Computed values

Na3MoN3 [Cc, #9]
functional: HSE
theoretical band gap: 2.54 eV

Ba5(AsO4)3F apatite
functional: HSE
theoretical band gap: 6.22 eV

La3GaO6 [Cmc2_1, #36]
functional: HSE
theoretical band gap: 5.47 eV

BiSbOS2 [P4/nmm, #129]
functional: HSE
theoretical band gap: 0.48 eV

Tl9SbTe6 [I4]
functional: HSE
theoretical band gap: 0.74 eV

TlCu4S3 [P4/mmm, #123]
functional: GGA-PBEsol
theoretical band gap: 0.00 eV

TlCaHfF7 [Cmcm, #63]
functional: HSE
theoretical band gap: 6.70 eV

BaSr2O3 [Immm, #71]
functional: r2SCAN+rVV10
theoretical band gap: 2.87 eV

PdP2 [C2/c, #15]
functional: HSE
theoretical band gap: 1.00 eV
expt.: band gap = 0.65 eV

Cs2K7 [R-3m]
functional: r²SCAN
theoretical band gap: 0.00 eV

BiGa7Al24N32 [Cm]
functional: r2SCANh
theoretical band gap: 2.90 eV

ordered Cd0.5Zn0.5Se0.5S0.5 [I2_12_12_1, #24]
functional: HSE
theoretical band gap: 2.16 eV
expt.: Cd0.5Zn0.5Se0.5S0.5 (wurtzite, P63mc): band gap = 2.45 eV (film, 300 K, optical transmission)

ErCoSn [Pnma, #62]
functional: r²SCAN
remark: 4f levels left out
theoretical band gap: 0.00 eV

SnTa2O6 [Pnma, #62]
functional: QSGW
theoretical band gap: 4.20 eV

CaZnSn [P6_3/mmc, #194]
functional: r2SCAN+rVV10
theoretical band gap: 0.00 eV

SrCaTbBiO6 [P-1, #2]
functional: HSE
remark: 4f levels left out
theoretical band gap: 3.74 eV

ScCoGe [Pnma]
functional: r²SCAN
theoretical band gap: 0.00 eV

Bi3InS6 [R3m, #160]
functional: HSE
theoretical band gap: 1.34 eV

CeTc4P2 [Cmmm]
functional: r²SCAN
theoretical band gap: 0.00 eV

AgMg2GaTe4 [I-42m]
functional: G0W0 with spin-orbit coupling
theoretical band gap: 2.32 eV

ordered Hf0.5Zr0.5O2 [P-1, #2], start: r²SCAN
functional: GW (G0W0 from r2SCAN)
theoretical band gap: 5.80 eV

Sr5Mo2N7 [P-1, #2]
functional: DD-RSH-CAM with spin-orbit coupling
theoretical band gap: 2.68 eV

Mg15HgZn16S32 [I-4m2, #119]
functional: r2SCANh
theoretical band gap: 3.64 eV

scheelite-type NaBiW2O8 [I-4, #82]
functional: HSE06+D3
theoretical band gap: 4.19 eV
expt.: NaBiW2O8 (alloy, I41/a): band gap = 3.6 eV (10 K, optical transmission)